DFT results

Compound; Space group; System; observed; Method; Remark; Transverse speed of sound in a polycrystal [km/s]; Elastic Debye temperature [K]
Mg2C2O3S3; #5; -; -; DFT (PBE); -; 2.139; 271.7
wurtzite gallium phosphide; #186; -; "GaP (F-43m): transverse speed of sound 3.75 km/s; GaP (zincblende, F-43m): Debye temperature 468 K"; r2SCAN meta-GGA; -; 3.688; 444.8
MgHfTa2O8; #3; -; -; DFT (PBEsol); -; 3.001; 442.6
ScAlO3 (scandium aluminate); #148; R3 configuration, 36% heteroatomic pairs; ScAlO3 (Pnma): transverse speed of sound 4.86 km/s (polycrystal, bulk density 4.15 g/cm3); rigid-ion Morse (force field); -; 4.503; 695.4
ZnCdV2O7; #12; C2 configuration, 67% heteroatomic pairs; -; PET-OMAD-S (machine-learned potential); -; 2.250; 322.7
layered hexagonal aluminum nitride; -; initial symmetry P63/mmc; "AlN (P63mc): transverse speed of sound 6.4 km/s (from the single-crystal elastic constants); AlN (hexagonal, P63mc): Debye temperature 950 K (from elastic constants, from polycrystalline elastic constants)"; r2SCAN meta-GGA; -; 6.181; 955.8
rhodochrosite (manganese carbonate); #167; -; -; PBE+U; -; 3.507; 530.6
SrCaHf2O6; #65; -; -; DFT (PBE); -; 3.722; 515.0
hexagonal WO3; P6/mmm; -; WO3 (phase not stated): Debye temperature 380 K (1 to 55 K, calorimetric, heat capacity); DFT-LDA; -; 4.293; 577.6
anti-NiAs-type niobium nitride; -; -; NbN (hexagonal epsilon-NbN, P63/mmc): transverse speed of sound 4.91 km/s (ceramic, 300 K, ultrasonic interferometry), Debye temperature 738 K (ceramic, 300 K, from elastic constants, ultrasonic interferometry); DFT (PBE); -; 4.718; 703.0
C; P43212; -; "C (Fd-3m): transverse speed of sound 12.35 km/s (295 K, Voigt-Reuss-Hill average of measured elastic constants); C (diamond, Fd-3m): Debye temperature 1860 K (approximate value)"; Tersoff (force field); -; 8.489; 1548
TaW2; #69; -; -; DFT (PBE); -; 2.459; 320.5
Al4P2AsSb; Cm; -; -; r2SCAN meta-GGA; -; 3.658; 424.4
MgZnZr4O10; #38; -; -; DFT (PBE); -; 3.395; 472.6
R8 germanium; #148; -; Ge (Fd-3m): transverse speed of sound 3.18 km/s (298 K, quasi-isotropic), Debye temperature 366 K (calorimetric, low-temperature limit); PET-MAD-S 1.6 (machine-learned potential); -; 2.715; 324.1
LiBr (lithium bromide); #216; -; LiBr (NaCl structure, Fm-3m): transverse speed of sound 2.072 km/s (polycrystal, derived from elastic constants and density, VRH average), Debye temperature 249 K (298 K, from elastic constants, from room-temperature elastic constants); RPBE; -; 1.662; 183.8
Zn4SeTe3; #25; -; -; DFT-LDA; -; 2.172; 244.1
Al3P2As; #156; -; -; DFT-LDA; -; 3.949; 475.8
ScInN2; #65; -; -; PET-OMat-S (machine-learned potential); -; 4.141; 592.6
Cs4TlF5; #12; -; -; DFT (PBEsol); -; 1.502; 173.4
zincblende mercuric oxide; -; -; -; DFT (PBE); doubtful; 0.738; 94.56
InGaAlP3; #186; -; -; DFT (PBEsol); -; 3.261; 386.3
wurtzite boron phosphide; -; -; BP (adamantine, F-43m): Debye temperature 975 K (single crystal); WC; -; 7.396; 1068
Ga2AlAs2P; I-4m2; -; -; PBE+D3; -; 3.208; 375.7
Ga5P4As; #82; -; -; DFT (PBEsol); -; 3.400; 409.6
CdTe (cadmium telluride); -; -; transverse speed of sound 1.7 km/s (zincblende, 300 K), Debye temperature 160 K (cubic); DFT-LDA; -; 1.516; 158.3
Al2O3; R-3; -; "Al2O3 (corundum, R-3c): Debye temperature 1026 K (298 K, from elastic constants, from room-temperature elastic data); Al2O3 (phase not stated): transverse speed of sound 6.16 km/s"; DFT (PBEsol); -; 5.900; 934.3
In5NP3As; #44; -; -; r2SCAN meta-GGA; -; 2.563; 296.1
VHfCN; #123; -; -; DFT (PBEsol); -; 4.315; 650.7
GaBPAs; #160; -; -; DFT (PBEsol); -; 4.027; 514.4
gamma-Si3N4; Fd-3m; -; "transverse speed of sound 7.84 km/s (cubic spinel (gamma), ceramic, Brillouin scattering); Si3N4 (phase not stated): Debye temperature 1150 K"; CHGNet 0.3.0 (machine-learned potential); -; 6.020; 978.8
cubic barium chloride; #225; -; -; PBE+D3(BJ); -; 1.855; 194.1